First-principles data

rhombohedral graphite (C) (-1.2% biaxial strain in the (0001) plane) was studied in rev-vdW-DF2, where its volume equals 8 Å³/atom. Experimentally, unstrained C (R-3m) has a volume of 8.74 Å³/atom (diffraction).
Within LDA, Sb3AlNAs3 (space group Cm) (+1.5% biaxial strain in the (001) plane) is found to have an energy relative to the unstrained cell of 2.271 meV/atom and a mean in-plane stress, positive in tension of 1.006 GPa.
Cs3NaTe (space group Pm-3m) was studied in PBEsol, where its computed band gap equals 0.4 eV.
Within PET-OMAD-S+D3(BJ) (machine-learned potential), LiNbO3-type ZnSnO3 (space group R3c) is found to have a volume of 11 Å³/atom.
Within BEEF-vdW, rock-salt GaTe (space group Fm-3m) (remark: without LO-TO splitting) is found to have a highest zone-center phonon frequency of 59 cm-1. In the lab, GaTe (C2/m) shows a highest zone-centre phonon of 284 cm⁻¹ (Raman scattering).
Within HSE06, Co2B (space group I4/mcm) (at 8 GPa) is found to have a lowest optical phonon at the zone centre (negative if imaginary) of -517.5 cm⁻¹.
Within OFR2, ScAlGe (space group P-62m) is found to have a formation energy of -0.5 eV/atom.
Within PBEsol, In5Sn (space group C2) is found to have a density of 7.424 g/cm³, a mean distance to the nearest neighbour of 3.287 Å, a lattice constant a of 10.02 Å, a lattice constant b of 5.709 Å, a lattice constant c of 6.411 Å and a β of the conventional cell of 122.3 °.
Within r²SCAN, ordered In0.5Al0.5P (space group P3m1) (+1.5% biaxial strain in the (0001) plane) is found to have a volume of 24 Å³/atom.
Within r²SCAN, MgZnPt2O6 (space group R3) is found to have a hole mass (harmonic mean over directions) of 1.887 m_e, a highest zone-centre vibration of the computed cell of 642.6 cm⁻¹ and an energy of mixing from MgPtO3 and ZnPtO3 in the R3c structure of 2.055 meV/atom.
Within r²SCAN, SrHgIn2Ge (space group I4mm) is found to have a formation energy of -0.4 eV/atom.
LaMn2Ga2 (space group I4/mmm) was studied in HSE06 (remark: not the ground state), where its density of states within about 0.2 eV of the Fermi level equals 0.511 states/eV per atom, its spin polarisation near the Fermi level equals -17.77 %, its shear modulus (Hill average) equals 44.93 GPa, its Young's modulus (Hill average) equals 110.0 GPa, its elastic constant C11 equals 120.8 GPa and its elastic constant C12 equals 31.53 GPa.